Q: What does r²SCANh give for CoMn2TaO6 in P1?
A: The largest local magnetic moment (spin contribution) is 4.425 Bohr magnetons.

Task: estimate the PET-OMAD-S (machine-learned potential) result for Cr3Si-type Mo3Si (+3% equibiaxial strain in (001)).
Answer: ΔE vs. the undeformed cell 41.06 meV/atom and average in-plane normal stress (+ tensile, − compressive) 14.49 GPa

Q: What does r²SCAN+rVV10 give for MnGeO2 in Cmc21 (-2% equibiaxial strain in (010))?
A: The average electron effective mass is 0.82 mₑ.

Q: What does TASK give for GaIn5As3Sb3 in Pmm2 (in the unit cell of GaIn5P3Sb3)?
A: The calculated smallest direct gap is 0.503 eV.

Q: What does r²SCAN+rVV10 give for Nb3Mo3SiGe in R3?
A: The E_form is -0.40 eV atom⁻¹.

Q: What does r²SCAN+rVV10 give for B11 TiAu in P4/nmm (+3% equibiaxial strain in (110))?
A: The power reflection coefficient at 589 nm is 58.19 %, the refractive index at 589 nm is 3.143, the imaginary part of the refractive index at 589 nm is 3.592, the refractive index at 193 nm is 1.535 and the imaginary part of the refractive index at 193 nm is 2.277.

Task: estimate the SevenNet-l3i5 (machine-learned potential) result for Na2TlPSe4 in I-42m (remark: doubtful: the cell is unstable against strain in DFT).
Answer: c11 33.60 GPa, c12 13.99 GPa, c13 13.42 GPa, c33 25.80 GPa and c44 5.55 GPa

Q: What does evGW0@r²SCAN give for Zn2SeS in Pmc21?
A: The energy at which optical absorption first reaches 10 per micrometre is 4.549 eV, the power reflection coefficient at 589 nm is 16.99 %, the refractive index at 589 nm is 2.403, the imaginary part of the refractive index at 589 nm is 0.000, the refractive index at 193 nm is 3.058 and the imaginary part of the refractive index at 193 nm is 1.727.

Q: What does WC give for SrSnSe2 in P4/mmm?
A: The E_form is -1.27 eV atom⁻¹.

Task: estimate the HSE06+D3(BJ) result for AgF2 in Immm.
Answer: calculated VBM–CBM gap 0.00 eV
Experiment gives AgF2 (alpha-AgF2, Pbca) a band gap of 2.2 eV (ceramic, spectroscopic ellipsometry).

Q: What does LDA give for Sn7Ge2Si5 in R3m (remark: doubtful: it includes the strain energy of another functional's geometry)?
A: The E_form is 0.12 eV atom⁻¹.

Task: estimate the SG4 result for chalcopyrite AgGaS2 in I-42d (+0.8% biaxial strain in the (100) plane).
Answer: orientationally averaged effective hole mass (harmonic average) 0.410 mₑ

Q: What does r2SCAN give for Ba2CuAg3O4 in C2/m (+2.4% equibiaxial strain in (001))?
A: The calculated VBM–CBM gap is 1.86 eV.

Task: estimate the r2SCAN result for Si3C2Ge in Cm (+0.75% equibiaxial strain in (001)).
Answer: DOS within ~0.4 eV of E_F 0.126 states/eV per atom

Task: estimate the PBEsol result for Mg3STe2 in P3m1.
Answer: calculated smallest direct gap 1.556 eV

Q: What does r2SCAN give for a sheet of Ga2Te3 (on the lattice of Sb2Te3)?
A: The ionisation energy is 5.14 eV.

Task: estimate the r2SCAN result for Ni12AlSi3 in P4/mmm (uniaxially strained by +4.5% along [001], zero transverse strain).
Answer: average nearest-neighbor distance 2.460 angstrom, shortest center-to-vertex distance in the Al coordination polyhedron 2.460 angstrom and longest Al–X distance (X = first-shell neighbor) 2.571 angstrom

Task: estimate the TASK result for SrPbBi4O8 in Cm (in the unit cell of BaSrBi4O8).
Answer: orientationally averaged effective hole mass (harmonic average) 3.101 mₑ

Task: estimate the r²SCAN+SOC result for TaNbSn4 in I422 (+4.5% equibiaxial strain in (110)).
Answer: calculated VBM–CBM gap 0.00 eV

Q: What does HSE03 give for CoRuCuAl2 in P4mm ([001], [100] shear strain component = +5.4%)?
A: The DOS within ~0.2 eV of E_F is 0.537 states/eV per atom.

Q: What does PET-OMAD-S (machine-learned potential) give for BaTl2O4 in Cmcm (+0.5% axial strain in the [001] direction)?
A: The ΔE vs. the undeformed cell is 0.116 meV/atom and the uniaxial stress (+ tensile, − compressive) is 0.470 GPa.

Task: estimate the vdW-DF2 result for PbMgSeTe in P2/m.
Answer: volume 31.2 Å^3/atom

Q: What does SCAN+rVV10 give for SrVMnP2 in I-4m2 (remark: doubtful: it includes the strain energy of another functional's geometry)?
A: The E_form is -0.94 eV atom⁻¹.

Task: estimate the r2SCAN result for scheelite-type ScVO4 in I41/a (-0.8% axial strain in the [110] direction).
Answer: volume 10.5 Å^3/atom
When unstrained ScVO4 (I41/amd) is measured, the volume is 11.72 Å³/atom (diffraction).